We ran GGA-PBE on NiCu2Al in F-43m and found that its single-crystal elastic constant C11 is 151.3 GPa, its single-crystal elastic constant C12 is 145.9 GPa, its single-crystal elastic constant C44 is 109.4 GPa and its polycrystalline Poisson's ratio ν (Hill average) is 0.385. We ran LDA on PbZnSeTe in R3m (remark: doubtful: the cell is unstable against strain in DFT) and found that its single-crystal elastic constant C11 is 51.43 GPa, its single-crystal elastic constant C12 is 34.66 GPa, its single-crystal elastic constant C13 is 30.72 GPa, its single-crystal elastic constant C33 is 58.88 GPa and its single-crystal elastic constant C44 is -19.83 GPa. We ran MACE-MPA-0 (machine-learned potential) on MnPtNiGe in F-43m and found that its single-crystal elastic constant C11 is 129.1 GPa, its single-crystal elastic constant C12 is 170.0 GPa and its single-crystal elastic constant C44 is 27.83 GPa. We ran AM05 on fcc wolfram (remark: doubtful: the cell is unstable against strain in DFT) and found that its single-crystal elastic constant C11 is 82.16 GPa, its single-crystal elastic constant C12 is 419.1 GPa and its single-crystal elastic constant C44 is -137.6 GPa. We ran SevenNet-0 (machine-learned potential) on Zn3Bi2 in Pn-3m and found that its single-crystal elastic constant C11 is 36.65 GPa, its single-crystal elastic constant C12 is 37.80 GPa and its single-crystal elastic constant C44 is 1.33 GPa. We ran GGA-PBE on tungsten diarsenide (WAs2) in I4/mmm (remark: doubtful: the cell is unstable against strain in DFT) and found that its single-crystal elastic constant C11 is 140.1 GPa, its single-crystal elastic constant C12 is 50.15 GPa, its single-crystal elastic constant C13 is 36.12 GPa, its single-crystal elastic constant C33 is 38.33 GPa and its single-crystal elastic constant C44 is -12.65 GPa. When titanium (Ti) in Im-3m is calculated with LDA (remark: doubtful: the cell is unstable against strain in DFT), the single-crystal elastic constant C11 is 114.7 GPa, the single-crystal elastic constant C12 is 130.3 GPa and the single-crystal elastic constant C44 is 38.41 GPa. We ran MACE-MPA-0 (machine-learned potential) on Mo2Ir2NiSi4 in P3m1 and found that its single-crystal elastic constant C11 is 189.6 GPa, its single-crystal elastic constant C12 is 133.7 GPa, its single-crystal elastic constant C13 is 142.0 GPa, its single-crystal elastic constant C33 is 193.0 GPa and its single-crystal elastic constant C44 is -2.68 GPa. We ran MACE-MPA-0 (machine-learned potential) on KNbSe3 in R3m (remark: doubtful: the cell is unstable against strain in DFT) and found that its single-crystal elastic constant C11 is 46.05 GPa, its single-crystal elastic constant C12 is 32.37 GPa, its single-crystal elastic constant C13 is 16.77 GPa, its single-crystal elastic constant C33 is 37.01 GPa and its single-crystal elastic constant C44 is -8.52 GPa. We ran PET-MAD-S 1.6 (machine-learned potential) on SrSn2 in P6/mmm and found that its single-crystal elastic constant C11 is 53.52 GPa, its single-crystal elastic constant C12 is 55.39 GPa, its single-crystal elastic constant C13 is 16.86 GPa, its single-crystal elastic constant C33 is 42.74 GPa and its single-crystal elastic constant C44 is 17.26 GPa. When rutile-type nickel difluoride is calculated with GGA-PBEsol (remark: not the ground state; doubtful), the single-crystal elastic constant C11 is 38.84 GPa, the single-crystal elastic constant C12 is 220.3 GPa, the single-crystal elastic constant C13 is 101.2 GPa, the single-crystal elastic constant C33 is 226.8 GPa, the single-crystal elastic constant C44 is 42.61 GPa and the max. atomic spin moment m_s is 1.699 μ_B. Measurements on it find a C11 of 145 GPa (300 K, ultrasonic pulse superposition), a C12 of 110.4 GPa (300 K, ultrasonic pulse superposition), a C13 of 90.9 GPa (300 K, ultrasonic pulse superposition), a C33 of 220.8 GPa (300 K, ultrasonic pulse superposition), a C44 of 46.5 GPa (300 K, ultrasonic pulse superposition) and an ordered moment of 2 μB (rutile, for Ni). When LiCrC2O6 in R32 is calculated with PET-OMat-S (machine-learned potential), the single-crystal elastic constant C11 is 146.8 GPa, the single-crystal elastic constant C12 is 43.56 GPa, the single-crystal elastic constant C13 is 18.93 GPa, the single-crystal elastic constant C33 is 118.0 GPa and the single-crystal elastic constant C44 is -7.15 GPa. We ran PET-OMat-S (machine-learned potential) on AgCu5AlSn in R3m and found that its single-crystal elastic constant C11 is 182.2 GPa, its single-crystal elastic constant C12 is 82.51 GPa, its single-crystal elastic constant C13 is 79.24 GPa, its single-crystal elastic constant C33 is 104.1 GPa and its single-crystal elastic constant C44 is 22.96 GPa. When yttrium monoaluminate (YAlO3) in P3m1 is calculated with SevenNet-0+D3(BJ) (machine-learned potential), the single-crystal elastic constant C11 is 193.6 GPa, the single-crystal elastic constant C12 is 151.7 GPa, the single-crystal elastic constant C13 is 50.22 GPa, the single-crystal elastic constant C33 is 66.21 GPa and the single-crystal elastic constant C44 is 54.59 GPa. We ran PET-OMAD-S (machine-learned potential) on SrInBi in P63/mmc and found that its single-crystal elastic constant C11 is 48.66 GPa, its single-crystal elastic constant C12 is 51.02 GPa, its single-crystal elastic constant C13 is 17.18 GPa, its single-crystal elastic constant C33 is 41.81 GPa and its single-crystal elastic constant C44 is 12.54 GPa. When HfPdGe in P4/nmm is calculated with PET-MAD-S 1.6 (machine-learned potential), the single-crystal elastic constant C11 is 95.15 GPa, the single-crystal elastic constant C12 is 73.66 GPa, the single-crystal elastic constant C13 is 107.8 GPa, the single-crystal elastic constant C33 is 229.9 GPa and the single-crystal elastic constant C44 is -61.40 GPa.